Simulation summary

Formula  Symmetry  System  Functional  Remark  Result  expt.
CrRhPd6  P4/mmm  -  r2SCAN  not the ground state; doubtful; without LO-TO splitting  top optical phonon 216 cm-1  -
Ti2Cu3Ni  Cmmm  -  HSE06  -  calculated band gap 0.00 eV  -
Nb₃WS₇Te  Pm, #6  -  rev-vdW-DF2  -  volume 20.0 Å³/atom  -
Nb₂SbO₇F  Cmmm, #65  under biaxial strain of +3% in the (001) plane  RS-DDH  -  calculated band gap 2.77 eV  -
MoNb₇  I4/mmm, #139  -  GFN1-xTB (tight binding)  -  volume 18.5 Å³/atom  -
MnS  P63mc  on the lattice of MgS  HSE12s  -  largest spin moment on one atom 4.598 μB  unstrained MnS (wurtzite, P63mc): ordered moment 5 μB (for Mn)
Au₂BaGeS₂Se₂  P2₁2₁2, #18  -  rSCAN  doubtful: it includes the strain energy of another functional's geometry  energy of formation -0.83 eV/atom  -
CaNaP  F4̄3m, #216  -  PBEsol+D3  -  lowest optical phonon at the zone centre (negative if imaginary) 206.9 cm⁻¹  -
Sn₃NiRu₂  Cmmm, #65  -  PET-OMat-S (machine-learned potential)  -  volume 19.2 Å³/atom  -
Cu₂K₄AsSb  Amm2, #38  -3% strain along the [100] axis, no transverse cell relaxation  HSE06  -  mean electron mass 0.35 m_e  -
Nb4Ru5Ag  C2/m  -  PBEsol  -  energy of formation -0.10 eV/atom  -
AlLaF₆  Fm3̄m, #225  -  CHGNet 0.3.0 (machine-learned potential)  -  volume 18.0 Å³/atom  -
Ag₅ZrLu₄  P4/mmm, #123  sheared by +3.6% between the [001] and [110] axes  MGGAC  -  density of states within about 0.2 eV of the Fermi level 0.788 states/eV per atom  -
Rh₈Ge  I4/mmm, #139  under biaxial strain of +1.5% in the (110) plane  PBEsol  -  density of states within about 0.2 eV of the Fermi level 1.453 states/eV per atom; energy relative to the unstrained cell 4.633 meV/atom; mean in-plane stress, positive in tension 3.736 GPa  -
PbSn2Zn2Te5  I4mm  -  PBEsol  -  volume 28.5 Å³/atom  -
Pb₅Mg₂S₅Se₂  Cm, #8  lattice parameters set to Mg₂Cd₅S₅Se₂ values  r2SCAN  -  onset of strong absorption (10 per μm) 2.225 eV; reflectance at 589 nm 36.57 %; refractive index at 589 nm 4.022; extinction coefficient at 589 nm 0.374; refractive index at 193 nm 1.369; extinction coefficient at 193 nm 1.726  -
RhMnNi2Se8  C2/m  -  r2SCAN  not the ground state  density of states within about 0.4 eV of the Fermi level 0.356 states/eV per atom; spin polarisation near the Fermi level 7.97 %; largest spin moment on one atom 3.308 μB  -
Ca2NiAu3Ga4  P-4m2  +2.4% biaxial strain in the (100) plane  HSE06  -  density of states within about 0.2 eV of the Fermi level 0.376 states/eV per atom; mean in-plane stress, positive in tension 2.455 GPa  -
ZnHg₂Cd₃Te₆  P3m1, #156  under biaxial strain of +0.8% in the (0001) plane  PBEsol  -  energy relative to the unstrained cell 0.901 meV/atom; mean in-plane stress, positive in tension 0.603 GPa  -
Pd₂LaIn  R3̄m, #166  -  r2SCAN  -  reflectance at 589 nm 47.01 %; refractive index at 589 nm 2.149; extinction coefficient at 589 nm 2.511; refractive index at 193 nm 1.259; extinction coefficient at 193 nm 1.747  -
In₂AlN₂P  Imm2, #44  -  HSE06  -  calculated band gap 0.79 eV  -
V₂SnBaO₈  P3̄m1, #164  -  HSE12  -  calculated smallest direct gap 5.414 eV  -
PtZnF₆  P3̄1c, #163  -  PBEsol  -  volume 12.2 Å³/atom  PtZnF6 (R-3): volume 12.37 Å³/atom (diffraction)
PtPd3Fe4  I4/mmm  no spin  LDA  doubtful: it includes the strain energy of another functional's geometry  energy relative to the ferromagnetic start 401.6 meV per Fe atom  -
PbGe₃C₂  P3m1, #156  under biaxial strain of -0.75% in the (112̄0) plane  r2SCAN+D3(BJ)  -  calculated band gap 0.00 eV  -
SnIn₇Pt₄Rh₂  Pm, #6  uniaxial strain ε = +1.6% along [100]  PET-MAD-S 1.6 (machine-learned potential)  -  energy relative to the unstrained cell 0.964 meV/atom; uniaxial stress, positive in tension 0.895 GPa  -
MgCu₂I₄  Cmmm, #65  -  r2SCAN  -  lowest optical phonon at the zone centre (negative if imaginary) -70.51 cm⁻¹  -
VTaMgO₆  Cm, #8  -  PBEsol  doubtful  mean electron mass 2.38 m_e  -
La₂Te₂S  R3̄m, #166  under biaxial strain of -3% in the (0001) plane  rev-vdW-DF2  -  hole mass (harmonic mean over directions) 0.556 m_e; energy relative to the unstrained cell 12.56 meV/atom; mean in-plane stress, positive in tension -1.982 GPa  -
InPd₂Ce  Fm3̄m, #225  -  PBEsol  doubtful  density of states within about 0.2 eV of the Fermi level 1.852 states/eV per atom  -
C₁₆H₂₄Br₄CuN₂  C2, #5  -  rVV10  -  energy of formation -0.25 eV/atom  -
NiPdScCd  F4̄3m, #216  -  PBEsol  -  volume 15.8 Å³/atom  -